With r2SCAN+rVV10, we obtain for the (11-20) surface of SrCa2N2 (P-3m1) (5.9 Å film) an electron affinity (EA) of 2.26 eV.
With r2SCAN meta-GGA, we obtain for a neutral Ir-on-Cu antisite (next to 11 Cu and 1 Ir) in IrCu8 (I4/mmm) (27-atom cell) a N(E) within ~0.4 eV of E<sub>F</sub> of 0.530 states/eV per atom.
With HSE06 hybrid DFT, we obtain for monoclinic Ga<sub>4</sub>C<sub>3</sub> (C2/m) a lowest photon energy hν with α ≥ 10 μm⁻¹ of 3.173 eV, a reflectance R at λ = 589 nm of 28.50 %, a n(589 nm) of 3.291, an imaginary refractive index (589 nm) of 0.010, a n(193 nm) of 2.544 and an imaginary refractive index (193 nm) of 2.090.
With optB88-vdW, we obtain for a (100)-oriented surface of monoclinic Al<sub>2</sub>Zn<sub>3</sub>Mg<sub>2</sub> (C2/m) (slab thickness = 9.1 Å) (remark: doubtful: it includes the strain energy of another functional's geometry) a surface energy σ of 0.72 J/m^2.
Calculations on tetragonal AlNi<sub>5</sub>Se<sub>2</sub> (I4/mmm) with r2SCAN+rVV10 yield a N(E) within ~0.4 eV of E<sub>F</sub> of 0.516 states/eV per atom.
With r2SCAN meta-GGA, we obtain for a (101)-oriented surface of tetragonal ordered TiIn<sub>0.8</sub>Ga<sub>0.2</sub> (P4/mmm) (slab thickness = 11.6 Å) an average nearest-neighbor distance of 2.806 Å, a film thickness t from the outermost nuclear positions of 10.95 Å and a shortest interatomic distance of 2.589 Å.
Calculations on a (11-20)-oriented surface of trigonal MnNaRb<sub>2</sub>H<sub>6</sub> (P-3m1) (slab thickness = 5.9 Å) with r2SCAN meta-GGA yield an electron affinity (EA) of 1.15 eV.
With r2SCAN+SOC, we obtain for a (001)-oriented surface of monoclinic InIrO<sub>4</sub> (P2<sub>1</sub>/c) (slab thickness = 10.5 Å) a computed band gap of 0.00 eV.
Calculations on a (10-10)-oriented surface of hexagonal GaRhZr (P-62m) (slab thickness = 18.7 Å) with r2SCAN+SOC yield a N(E) within ~0.2 eV of E<sub>F</sub> of 0.593 states/eV per atom.
With vdW-DF, we obtain for the (110) surface of Ca4LaSe5 (I4/mmm) (8.9 Å film) (remark: doubtful: it includes the strain energy of another functional's geometry) a surface energy σ of 0.49 J/m^2.
Calculations on a (010)-oriented surface of monoclinic Ga<sub>2</sub>In<sub>2</sub>N<sub>3</sub>As (Cm) (slab thickness = 8.5 Å) with rMS-RPBEl yield an ionisation energy of 4.65 eV.
With HISS, we obtain for a (110)-oriented surface of cubic FeMn<sub>2</sub>Ge (F-43m) (slab thickness = 8.0 Å) (remark: doubtful) an E<sub>vac</sub> − E<sub>F</sub> of 4.41 eV.
With DFT (PBEsol), we obtain for the neutral zinc self-interstitial in tetragonal Zn<sub>2</sub>CdSe<sub>3</sub> (I-4m2) (30-atom cell, chemical potentials of the pure elements) an energy of formation of 2.19 eV.
Calculations on monoclinic SnZrS<sub>4</sub> (C2/c) with HSE06+D3 yield a computed smallest valence-to-conduction band gap at the same k-point of 1.893 eV and a directional harmonic mean hole mass ⟨1/m<sub>h</sub>*⟩⁻¹ of 0.975 m_e.
With DFT (PBEsol), we obtain for tetragonal NbTaAg<sub>2</sub>O<sub>6</sub> (P4/mmm) a volume per atom of 12.3 Å³ per atom.
With PET-OMat-S (machine-learned potential), we obtain for monoclinic Cu<sub>7</sub>Au<sub>3</sub> (C2/m) a bulk modulus K of 140 GPa.
With MACE-MPA-0 (machine-learned potential), we obtain for the neutral europium self-interstitial in monazite europium phosphate (24-atom cell, chemical potentials of the pure elements) an energy of formation of -3.80 eV.
With r2SCAN meta-GGA, we obtain for a (100)-oriented surface of tetragonal GaZn<sub>2</sub>CaSi (I-4m2) (slab thickness = 6.0 Å) an average nearest-neighbor distance of 2.631 Å, a film thickness t from the outermost nuclear positions of 4.442 Å and a shortest interatomic distance of 2.435 Å.
Calculations on a tellurium atom occupying a sulfur lattice site (next to 2 Mo and 1 V) in orthorhombic VMo<sub>2</sub>ZrS<sub>8</sub> (Pmm2) (substituted fraction x = 1/16) with r2SCAN+D3(BJ) yield a cell length a of 3.275 Å, a cell parameter along the b axis of 12.31 Å, a unit cell dimension c of 5.740 Å, a mean dopant-site bond length (CN = 3) of 2.710 Å and a per-atom volume change ΔV/V<sub>0</sub> of 3.028 %.
Calculations on a (10-10)-oriented surface of hexagonal TiPo (P6<sub>3</sub>/mmc) (slab thickness = 6.4 Å) with r2SCAN+SOC yield a N(E) within ~0.2 eV of E<sub>F</sub> of 0.899 states/eV per atom.
Calculations on Hf4CrN3 (P63/mmc) with TASK yield a N(E) within ~0.4 eV of E<sub>F</sub> of 0.341 states/eV per atom, a spin polarization near E<sub>F</sub> of 22.59 % and a maximum local spin moment of 3.417 μB.
Calculations on a neutral Ti vacancy (next to 4 Cu, 2 Mo and 8 Ti) in Ti5MoCu2 (I4/mmm) (32-atom cell, from the pure elements) with r2SCAN meta-GGA yield an energy of formation of 1.92 eV.
Calculations on zinc-blende indium bismuthide with MACE-MPA-0 (machine-learned potential) yield a volume per atom of 39.2 Å³ per atom. In experiments on InBi (P4/nmm), the volume is 29.88 Å³/atom (diffraction).
Calculations on a zinc atom occupying a tin lattice site (site 1 of 2) in orthorhombic Sn<sub>4</sub>ZrHf<sub>2</sub>Au<sub>4</sub> (Fmm2) (substituted fraction x = 1/12) with PET-MAD-S 1.6 (machine-learned potential) yield a ΔE<sub>sub</sub> of 1.08 eV.
Calculations on ScMnRh2 (Fm-3m) with HSE06 hybrid DFT (remark: doubtful: it includes the strain energy of another functional's geometry) yield an enthalpy of formation of -0.95 eV atom⁻¹.
With r2SCAN meta-GGA, we obtain for triclinic SnZnPb<sub>2</sub>Se<sub>2</sub>Te<sub>2</sub> (P-1) a volume per atom of 28.8 Å³ per atom.
Calculations on a (010)-oriented surface of orthorhombic AuPd<sub>2</sub>Ca<sub>3</sub> (Cmmm) (slab thickness = 14.8 Å) with DFT (PBEsol) (remark: doubtful) yield a N(E) within ~0.2 eV of E<sub>F</sub> of 0.370 states/eV per atom.
Calculations on monoclinic SnCdCu<sub>2</sub>SSe<sub>3</sub> (Cm) with DFT (PBEsol) yield a volume per atom of 23.2 Å³ per atom.
With HSE06 hybrid DFT, we obtain for a (010)-oriented surface of orthorhombic Cu<sub>2</sub>SiSeTe<sub>2</sub> (Cmc2<sub>1</sub>) (slab thickness = 3.5 Å) an ionisation energy of 5.48 eV.
With TASK, we obtain for a neutral antimony monovacancy (site 4 of 4) in triclinic Ga<sub>6</sub>InSb<sub>7</sub> (P1) (28 atoms per supercell) a computed energy of the lowest unoccupied state relative to the highest occupied state of 0.000 eV.
With r2SCAN meta-GGA, we obtain for rhombohedral NiCoFe<sub>2</sub> (R3m) an enthalpy of formation of 0.03 eV atom⁻¹.
Calculations on trigonal Cu<sub>3</sub>Ni<sub>2</sub>Pt (P3m1) with DFT (PBEsol) (remark: without LO-TO splitting) yield a highest-frequency Γ mode without LO–TO splitting of 285 cm-1.